Calculated properties

crystal, symmetry, case, functional, result, observed
Ag2 In3 Ni1, P3m1, -, optPBE-vdW, DOS near E_F (about ±0.2 eV) 0.426 states/eV per atom, -
thiospinel NiRh₂S₄, -, -, DFT (PBEsol), volume per atom 15.7 Å^3/atom, -
indium bismuthide (InBi), P4/nmm, (100) in-plane biaxial strain of +1.5%, r2SCAN meta-GGA, volume per atom 31.9 Å^3/atom, unstrained InBi (P4/nmm): volume 29.88 Å³/atom (diffraction)
germanium tetrafluoride (GeF₄), C2/c, -, HSE06+D3, calculated band gap 8.30 eV, -